Computed values

SiGe<sub>10</sub>C<sub>3</sub> (space group Imm2); DFT-r2SCAN (remark: doubtful); density of states within about 0.4 eV of the Fermi level: 0.131 states/eV per atom
MnCu4In (space group F-43m), spins up-up-down-down; DFT-r2SCAN (remark: doubtful); energy relative to the parallel start: 66.41 meV per Mn atom
CoMgLi<sub>2</sub>N<sub>2</sub> (space group R3m); DFT-PBEsol (remark: not the ground state); elastic constant C33: 184.7 GPa; elastic constant C44: 102.0 GPa; largest spin moment on one atom: 1.659 μB; Poisson's ratio (Hill average): 0.213; longitudinal speed of sound in a polycrystal: 7.676 km/s; transverse speed of sound in a polycrystal: 4.634 km/s
Mo<sub>3</sub>Hf<sub>2</sub> (space group R-3m); DFT-PBEsol; density of states within about 0.2 eV of the Fermi level: 0.905 states/eV per atom
Ag<sub>4</sub>PtSc<sub>5</sub> (space group P4/mmm); DFT-PBEsol; energy of formation: -0.49 eV/atom
C<sub>46</sub>H<sub>26</sub>Br<sub>6</sub>N<sub>8</sub>O<sub>12</sub> (space group P-1), at 2 GPa; vdW-DF2 (remark: doubtful); hole mass (harmonic mean over directions): 4.978 m_e
AuHgNi<sub>10</sub> (space group C2/m), +2.25% shear strain between [010] and [100]; DFT-HSE06; computed band gap: 0.00 eV
Co2NiIn3 (space group I4/mmm), I4/mmm order with 67% unlike pairs; MACE-MPA-0 (machine-learned potential); energy of formation: 0.05 eV/atom
CdLaCsTe<sub>3</sub> (space group Cmcm), -0.75% uniaxial strain along [100]; DFT-HSE06; volume: 41.1 Å³/atom; vs experimental value: unstrained CdLaCsTe3 (Cmcm): volume = 39.28 Å³/atom (293 K, diffraction)
CaB<sub>6</sub> (space group Pm-3m); DFT-PBEsol; shear modulus (Hill average): 83.93 GPa; Young's modulus (Hill average): 212.8 GPa; elastic constant C11: 440.4 GPa; elastic constant C12: 8.66 GPa; elastic constant C44: 39.05 GPa; Poisson's ratio (Hill average): 0.268; vs experimental value: Young's modulus = 451 GPa (CaB6 type)
NiPt<sub>2</sub>Ta (space group I4/mmm), +3% uniaxial strain along [001]; BEEF-vdW; density of states within about 0.2 eV of the Fermi level: 0.431 states/eV per atom; mean Fermi velocity: 4.817 10⁵ m/s; energy relative to the unstrained cell: 9.500 meV/atom; uniaxial stress, positive in tension: 6.912 GPa
Y3PdIn5 (space group P-62m), +1.5% uniaxial strain along [1-100]; DFT-r2SCAN; volume: 24.2 Å³/atom
Sr2InBiO2Te3 (space group Cm); SevenNet-l3i5 (machine-learned potential) (remark: without LO-TO splitting); top optical phonon: 516 cm-1
Co<sub>2</sub>Ti<sub>3</sub>Si<sub>3</sub> (space group Cmcm), -2.4% uniaxial strain along [010]; DFT-r2SCAN; density of states within about 0.4 eV of the Fermi level: 0.748 states/eV per atom; energy relative to the unstrained cell: 5.756 meV/atom; uniaxial stress, positive in tension: -5.368 GPa
Pb<sub>5</sub>SrTe<sub>6</sub> (space group C2/m); DFT-HSE06; volume: 35.2 Å³/atom
VZr<sub>2</sub>S<sub>4</sub>Se<sub>2</sub> (space group P3m1), at 4 GPa; HSE06+D3(BJ); computed band gap: 0.00 eV